## HfNbN2 (P-6m2)
PBEsol results
volume: 10.9 Å³/atom

## Cu3Mn3PSb2 (P3m1)
SevenNet-0 (machine-learned potential) results
volume: 17.7 Å³/atom

## PtSbS3 (C2/m)
vdW-DF2 results
volume: 24.1 Å³/atom

## HgBa2FeO4 (P4/mmm)
SevenNet-l3i5 (machine-learned potential) results
remark: doubtful: it relaxed to a cell whose proportions differ from the given one's by over 8%
volume: 18.3 Å³/atom

## DyVCr11 (Imm2)
PBE results
volume: 13.2 Å³/atom

## W5Mo2N7 (P-6m2), pressurized to 2 GPa
PBEsol results
volume: 10.0 Å³/atom

## Li5Mn2Fe5O12 (C2)
PBE+U results
volume: 9.5 Å³/atom

## alpha-Ta, ε_biax = +1.5% in the (110) plane
spline MEAM (force field) results
volume: 18.6 Å³/atom
observed: unstrained Ta (Im-3m): volume = 18.01 Å³/atom (diffraction)

## α-Li3N
LDA results
volume: 10.3 Å³/atom
observed: volume = 11.36 Å³/atom (diffraction)

## alpha-Ti3C2Si
PET-OMat-S (machine-learned potential) results
volume: 12.1 Å³/atom
observed: volume = 11.89 Å³/atom (diffraction)

## TaWN2 (Pmm2), ε_biax = +1% in the (010) plane
MACE-MPA-0 (machine-learned potential) results
volume: 10.4 Å³/atom

## MgCd3ZnTe5 (Cm), -2% biaxial strain in the (001) plane
r²SCAN results
volume: 32.9 Å³/atom